First-principles data

| compound | space group | system | theory | remark | result | experiment |
|---|---|---|---|---|---|---|
| trigonal Ge3C | P3m1, #156 | neutral germanium monovacancy (site 2 of 6), 32-atom cell | PBEsol | - | mean density of states in a window of roughly ±0.4 eV centred on EF 0.167 states/eV per atom | - |
| trigonal HfZr3N4 | P-3m1, #164 | substitutional titanium on the zirconium site (site 1 of 3), 16.7% Ti | LDA (VWN) | - | mean density of states in a window of roughly ±0.4 eV centred on EF 0.277 states/eV per atom | - |
| cubic Ta4GeC3 | P-43m, #215 | neutral tantalum monovacancy, 64-atom cell | PBEsol | - | mean density of states in a window of roughly ±0.4 eV centred on EF 0.437 states/eV per atom | - |
| trigonal NbWSe4 | P-3m1, #164 | - | GFN1-xTB (tight binding) | - | mean density of states in a window of roughly ±0.4 eV centred on EF 0.571 states/eV per atom | - |
| tetragonal CSi3 | P-4m2, #115 | - | GFN1-xTB (tight binding) | - | mean density of states in a window of roughly ±0.4 eV centred on EF 0.108 states/eV per atom | - |
| cubic Sn4As3P | Pm-3m, #221 | - | vdW-DF-cx | - | mean density of states in a window of roughly ±0.4 eV centred on EF 0.368 states/eV per atom | - |
| monoclinic SnGe | Cm, #8 | substitutional phosphorus on the germanium site (site 1 of 5), 1 in 15 | BLYP | - | mean density of states in a window of roughly ±0.4 eV centred on EF 0.208 states/eV per atom | - |
| rhombohedral ScNbC2 | R-3m, #166 | neutral niobium monovacancy, 28-atom cell | PBEsol | - | mean density of states in a window of roughly ±0.4 eV centred on EF 0.349 states/eV per atom | - |
| Ta5NbC6 | Pmmm | - | r2SCAN | - | mean density of states in a window of roughly ±0.4 eV centred on EF 0.307 states/eV per atom | - |
| tetragonal Ta2WMo2 | I4mm, #107 | substitutional lead on the tantalum site (next to 4 Mo and 4 W), 10% Pb | PBEsol | - | mean density of states in a window of roughly ±0.4 eV centred on EF 0.608 states/eV per atom | - |
| tetragonal Ta3Ga2 | P4/mbm, #127 | - | revPBE | - | mean density of states in a window of roughly ±0.4 eV centred on EF 0.355 states/eV per atom | - |
| trigonal TaW2SnSe3S5 | P3m1, #156 | neutral selenium monovacancy (next to 3 Ta), 48-atom cell | LDA | - | mean density of states in a window of roughly ±0.4 eV centred on EF 0.261 states/eV per atom | - |
| hexagonal NbWS4 | P-6m2, #187 | substitutional bromine on the sulfur site (next to 3 W), 1 in 16 | r2SCAN | - | mean density of states in a window of roughly ±0.4 eV centred on EF 0.349 states/eV per atom | - |
| rhombohedral Al2NP | R-3m, #166 | - | TPSS | - | mean density of states in a window of roughly ±0.4 eV centred on EF 0.192 states/eV per atom | - |
| W6MoN7 | P-6m2 | Cl substituting for N (site 2 of 4), 4.76% Cl | AM05 | - | mean density of states in a window of roughly ±0.4 eV centred on EF 0.502 states/eV per atom | - |
| NbMoS2Se2 | P-6m2 | neutral S vacancy, 24-atom cell | LDA | doubtful | mean density of states in a window of roughly ±0.4 eV centred on EF 0.254 states/eV per atom | - |
| rhombohedral TiMoC2 | R-3m, #166 | - | PBE | - | mean density of states in a window of roughly ±0.4 eV centred on EF 0.360 states/eV per atom | - |
| Ru | Fm-3m | - | PBE | - | mean density of states in a window of roughly ±0.4 eV centred on EF 1.128 states/eV per atom; isotropically averaged Drude plasma energy 10.37 eV; ρ × λ (directional average) 3.540 10⁻¹⁶ Ω m² | Ru (P63/mmc): product of resistivity and mean free path 5.06 10⁻¹⁶ Ω m² (film, by Fuchs' model, Fuchs-Sondheimer fit of resistivity against thickness) |
| GeSi2C3 | Cm | neutral Si vacancy (site 1 of 4), 36-atom cell | GFN1-xTB (tight binding) | - | mean density of states in a window of roughly ±0.4 eV centred on EF 0.306 states/eV per atom | - |
| rhombohedral NiFe | R-3m, #166 | neutral nickel monovacancy, 32-atom cell | LDA | - | mean density of states in a window of roughly ±0.4 eV centred on EF 1.310 states/eV per atom; degree of spin polarisation around EF -24.39 %; total magnetization of the cell 46.38 μB; maximum atom-resolved spin moment 2.292 μB | - |
| Hf2InC MAX phase | P63/mmc | - | LDA | - | mean density of states in a window of roughly ±0.4 eV centred on EF 0.276 states/eV per atom | - |
| TiSi2 | C2/c | In substituting for Si (12-fold site), 1 in 20 | PBEsol | - | mean density of states in a window of roughly ±0.4 eV centred on EF 0.286 states/eV per atom | - |
| monoclinic TaW3Mo2 | Cm, #8 | substitutional zirconium on the tantalum site, 16.7% Zr | PBEsol | doubtful: the average over energy may be far from the value at the Fermi level itself, and can even change the other way | mean density of states in a window of roughly ±0.4 eV centred on EF 0.466 states/eV per atom | - |
| Ge3Sb2Se6 | Cm | - | LDA | - | mean density of states in a window of roughly ±0.4 eV centred on EF 0.172 states/eV per atom | - |